Simulation summary

| Crystal | Symmetry | System | Functional | Remark | Result | experiment |
|---|---|---|---|---|---|---|
| Al4As3Sb | R3m | -1% uniaxial strain along [0001] | N12 | - | theoretical E<sub>g</sub>^dir 0.854 eV | - |
| NbW2S3Te2Se | Cm | - | OFR2 | - | mean density of states in a window of roughly ±0.2 eV centred on E<sub>F</sub> 0.367 states/eV per atom | - |
| CsCu<sub>2</sub>P | I4<sub>1</sub>/amd | P = 2 GPa | WC | - | cell volume per atom 28 Å³/atom | - |
| Al<sub>3</sub>As<sub>2</sub>Sb | Immm | - | HSE06 | - | lowest Γ-point phonon frequency excluding acoustic modes (imaginary reported as negative) -56.12 cm^-1 | - |
| SmYCo | Immm | (100) in-plane biaxial strain of +0.5% | PBEsol | doubtful | mean density of states in a window of roughly ±0.2 eV centred on E<sub>F</sub> 3.662 states/eV per atom; spin polarisation of the electronic states near the Fermi level 77.88 %; maximum spin magnetic moment on a single atom 5.543 Bohr magnetons; strain energy 0.178 meV/atom; mean biaxial stress (tension positive) 0.290 GPa | - |
| ordered NiMoSi<sub>1.5</sub>Ge<sub>0.5</sub> | P4mm | - | r2SCAN | doubtful: a label or description may not fit the structure that was computed | first-shell ⟨d⟩ at the Ni site 2.614 Å | - |
| Cu<sub>4</sub>AgAl<sub>5</sub> | P4/mmm | - | MVS | - | mean density of states in a window of roughly ±0.2 eV centred on E<sub>F</sub> 0.283 states/eV per atom | - |
| Nb<sub>2</sub>CO<sub>2</sub> | R-3m | - | rev-vdW-DF2 | - | theoretical band gap 0.0 eV | - |
| AgAuCu3In | P-3m1 | P-3m1 order with 0% unlike pairs | r2SCAN | - | ρ<sub>calc</sub> 11.23 g/cm^3; average distance from each atom to its closest neighbor 2.648 Å; unit-cell parameter a 4.393 Å; lattice parameter c 10.80 Å | - |
| Pb<sub>7</sub>SiC<sub>4</sub> | P3m1 | P = 8 GPa | r2SCAN+rVV10 | - | cell volume per atom 21 Å³/atom | - |
| In2SnGeS4 | P2/m | - | HSE06 | doubtful: it includes the strain energy of another functional's geometry | formation energy per atom -0.3 eV/atom | - |
| VFeCoGa | P4<sub>2</sub>22 | - | r2SCAN | doubtful: the cells may be in different spin or electronic states, so their differences needn't come from the stated change | formation energy per atom -0.2 eV/atom | - |
| ordered PbZnSe<sub>0.5</sub>Te<sub>1.5</sub> | P-4m2 | in the Cd<sub>2</sub>Zn<sub>2</sub>SeTe<sub>3</sub> lattice | HSE06 | - | average distance from each atom to its closest neighbor 2.657 Å; mean Pb-site bond distance (CN = 4) 2.955 Å | - |
| Zr<sub>2</sub>HfS<sub>2</sub>Se<sub>4</sub> | P3m1 | (0001) in-plane biaxial strain of +0.75% | r2SCAN+rVV10 | - | unit-cell parameter a 3.764 Å; lattice parameter c 18.20 Å; ρ<sub>calc</sub> 5.508 g/cm^3; average distance from each atom to its closest neighbor 2.634 Å; smallest first-neighbour distance of hafnium 2.556 Å; longest Hf–X distance (X = first-shell neighbor) 2.682 Å | - |
| SnFe<sub>3</sub> | Pm-3m | - | PBEsol | - | total magnetic moment per atom 1.6 Bohr magnetons per atom | SnFe3 (P63/mmc): net moment 1.7 μB/atom (at 2 K, by SQUID magnetometry, on a single crystal) |
| I2Br | C2 | +0.5% uniaxial strain along [100] | r2SCAN+D3(BJ) | - | electron effective mass 0.77 m₀ | - |